{"formula": "Ti4FeNi", "sg": "P4/mmm", "xc": "r2SCAN", "volume per atom [Å3/atom]": 14.2}
{"formula": "Y2Te3 (001) surface", "sg": "Fddd", "case": "12.9 Å film", "xc": "HSE06", "surface energy per unit area [J/m²]": 0.36}
{"formula": "Co2Al3", "sg": "P-3m1", "xc": "PBEsol", "density of states within about 0.4 eV of the Fermi energy [states/eV per atom]": 0.740}
{"formula": "Al3B5N5P3", "sg": "Cm", "case": "neutral Al vacancy (site 3 of 3), 32-atom cell", "xc": "r²SCAN+D3(BJ)-ATM", "remark": "doubtful: the moment doesn't fit the electron count, so bands are partly filled on this k-mesh", "total spin moment ms of the cell [Bohr magnetons]": 1.174, "highest spin moment of any atom [Bohr magnetons]": 0.163}
{"formula": "Ta3NbW2C3", "sg": "P3m1", "case": "neutral interstitial Ta (Ta_i), 36-atom cell", "xc": "r2SCAN", "max. displacement of host atoms [Å]": 0.261}
{"formula": "Nb3W4Mo", "sg": "P4mm", "xc": "PBEsol", "remark": "without LO-TO splitting", "top zone-centre optical mode [1/cm]": 261}
{"formula": "kesterite Cu2ZnSnSe4", "case": "Re substituting for Sn, 1 in 5", "lab value": "undoped Cu2ZnSnSe4 (kesterite, I-4): band gap 1.05 eV (direct, at zone centre, diffuse reflectance and transmission)", "xc": "HISS", "theoretical widest band gap in the vicinity of the Fermi level [eV]": 1.173, "theoretical HOMO-LUMO gap [eV]": 1.173, "total spin moment ms of the cell [Bohr magnetons]": 1, "highest spin moment of any atom [Bohr magnetons]": 0.692}
{"formula": "Pt2B", "sg": "Fddd", "case": "neutral Pt vacancy, 24-atom cell", "xc": "LAK", "density of states within about 0.4 eV of the Fermi energy [states/eV per atom]": 0.265}
{"formula": "Ba2ThS6 (100) surface", "sg": "P42/nmc", "case": "8.2 Å film", "lab value": "bulk Ba2ThS6 (P42/nmc): band gap 2.46 eV (optical measurement)", "xc": "HSE06", "theoretical band gap [eV]": 1.68}
{"formula": "BaCuAs", "sg": "P213", "case": "neutral interstitial O (O_i), 24-atom cell, from the pure elements", "xc": "LDA", "remark": "doubtful: it includes the strain energy of another functional's geometry", "E_form [eV]": -3.08}
{"formula": "NbW2", "sg": "P-3m1", "case": "neutral missing W atom (VW) (next to 3 Nb and 5 W), 36-atom cell, Nb-rich", "xc": "HSE06", "remark": "doubtful: it includes the strain energy of another functional's geometry", "E_form [eV]": 4.61}
{"formula": "TeOF2", "sg": "Pca21", "xc": "HSE06+D3(BJ)", "theoretical widest band gap in the vicinity of the Fermi level [eV]": 4.729, "theoretical HOMO-LUMO gap [eV]": 4.729}
{"formula": "Mg2VO4", "sg": "Fd-3m", "case": "Fe substituting for V, 1 in 4", "xc": "PBEsol", "substitutional energy [eV]": 2.37}
{"formula": "LaZn2In", "sg": "Pmma", "xc": "SevenNet-0 (machine-learned potential)", "volume per atom [Å3/atom]": 22.6}
{"formula": "Ti6Mo2AlCo3", "sg": "Cmmm", "xc": "optPBE-vdW", "magnetic moment [μ_B/atom]": 0.06}
{"formula": "CaLaCuTe3", "sg": "Cmcm", "case": "neutral interstitial Cu (Cu_i), 36-atom cell", "xc": "AM05", "theoretical widest band gap in the vicinity of the Fermi level [eV]": 0.637, "theoretical HOMO-LUMO gap [eV]": 0.000}